We ran r2SCAN on CaHg3F8 (space group Pm-3m) and found that its energy of formation is -2.27 eV/atom. When MnNiSn (space group F-43m) is calculated with r2SCAN, the states at Fermi level with spin-orbit coupling is 0.60 per eV per atom. We ran r2SCAN+rVV10 on KAcSnSe3 (space group P21/m) and found that its volume is 35.0 Å³/atom. We ran r2SCAN on MgAg2Ga2 (space group C2/m) and found that its mean Bader charge (Mg) is 1.56 e, its mean Bader charge (Ag) is -0.46 e and its mean Bader charge (Ga) is -0.32 e. We ran r2SCAN+rVV10 on SrPrCuTe3 (space group Cmcm, orthorhombic) and found that its energy of formation is -1.41 eV/atom. We ran r2SCAN on TiNbAs (space group Pmmn, orthorhombic) and found that its states at the Fermi level per eV per atom of its element (Ti 3d) is 1.07, its states at the Fermi level per eV per atom of its element (Nb 4d) is 0.49, its states at the Fermi level per eV per atom of its element (As 4s) is 0.010 and its states at the Fermi level per eV per atom of its element (As 4p) is 0.084. We ran r2SCAN on ordered Nb3In0.5Al0.5 (space group Pm-3, cubic) and found that its nearest neighbours (Nb–Nb) is 2.52 Å, its nearest neighbours (Nb–Al) is 2.91 Å and its nearest neighbours (Nb–In) is 2.95 Å. When Ta6Cr5Mn (space group Immm, orthorhombic) is calculated with r2SCAN, the volume is 14.7 Å³/atom. We ran r2SCAN on Au8Al2Sn (space group C2/m, monoclinic) and found that its states at the Fermi level is 0.25 per eV per atom. We ran r2SCAN+rVV10 on AgCuAl2Te4 (space group I-42m) and found that its field gradient Vzz (Al) is 0.42 ×10²¹ V/m², its field gradient's asymmetry (Al) is 0.00, its quadrupole coupling size (Al) is 1.48 MHz, its highest NQR line (Al) is 0.445 MHz, its field gradient Vzz (Te) is -23.6 ×10²¹ V/m² and its field gradient's asymmetry (Te) is 0.77. When Ca3Au4Ge2 (space group C2/m, monoclinic) is calculated with r2SCAN, the permittivity at 633 nm (ε1) is -3.4 and the permittivity at 633 nm (ε2) is 16. We ran r2SCAN on HfFeGe2 (space group P4/nmm, tetragonal) and found that its field gradient Vzz (Hf) is -3.89 ×10²¹ V/m², its field gradient's asymmetry (Hf) is 0.00, its quadrupole coupling size (Hf) is 317 MHz, its highest NQR line (Hf) is 67.9 MHz, its field gradient Vzz (Fe) is 3.28 ×10²¹ V/m² and its field gradient's asymmetry (Fe) is 0.00. When Cs3NdDy2Te6 (space group C2/m) is calculated with r2SCAN+rVV10 shifted to the HSE06 gap (remark: 4f levels left out), the calculated onset above band gap is 0.84 eV, the onset of direct absorption at 10 per μm is 2.81 eV, the direct absorption at 589 nm is 0.00 per μm and the efficiency of an ideal solar cell 0.5 μm thick by direct absorption is 5.7 %. We ran r2SCAN+U on MnAlF5 (space group C2/c, monoclinic) and found that its volume is 12.0 Å³/atom. Experimentally, MnAlF5 (Cmcm) has a volume of 12.03 Å³/atom (diffraction). We ran r2SCAN on Y3Fe2Co7 (space group R-3m, rhombohedral) and found that its field gradient Vzz (Fe) is -5.37 ×10²¹ V/m² and its field gradient's asymmetry (Fe) is 0.00. When Ce2Re3Si5 (space group P4/mnc, tetragonal) is calculated with r2SCAN, the volume is 17.0 Å³/atom.